Simulation summary

DFT-r2SCAN run on Ga8Al2AsPSb8 (space group Cm, No. 8) finished: atomic volume = 27.5 A^3/atom
rigid-ion Morse (force field) run on Sr2GeO4 (space group I4/mmm, No. 139) finished: atomic volume = 13.1 A^3/atom
DFT-HSE06 run on Ta2CoSi2 (space group Immm) finished: atomic volume = 13.7 A^3/atom
DFT-r2SCAN run on BeCdSnPbAs4 (space group I-4) finished: atomic volume = 25.8 A^3/atom
DFT-PBEsol run on ScZrZn2 (space group Cmcm, No. 63) finished: atomic volume = 17.9 A^3/atom
MACE-MPA-0 (machine-learned potential) run on Pt3Ir2Co (space group Cmmm) finished: atomic volume = 14.6 A^3/atom
DFT-PBEsol run on antifluorite Mg2Ge (space group Fm-3m, No. 225) finished: atomic volume = 21.4 A^3/atom
PET-OMAD-S (machine-learned potential) run on Hf2Ta2C3 (space group R3m, No. 160) finished: atomic volume = 13.0 A^3/atom
PET-MAD-S 1.6 (machine-learned potential) run on GaMoO4F (space group P4/nmm, No. 129) finished: atomic volume = 13.1 A^3/atom
DFT-r2SCAN run on NiAs-type NiTe finished: atomic volume = 18.2 A^3/atom [measured: volume 18.45 Å³/atom (diffraction)]
PET-OMat-S (machine-learned potential) run on K2ThAu2Te4 (space group C2/m) finished: atomic volume = 35.6 A^3/atom
DFT-PBEsol run on RbNaS (space group P4/nmm) finished: atomic volume = 27.2 A^3/atom [measured: volume 27.78 Å³/atom (diffraction)]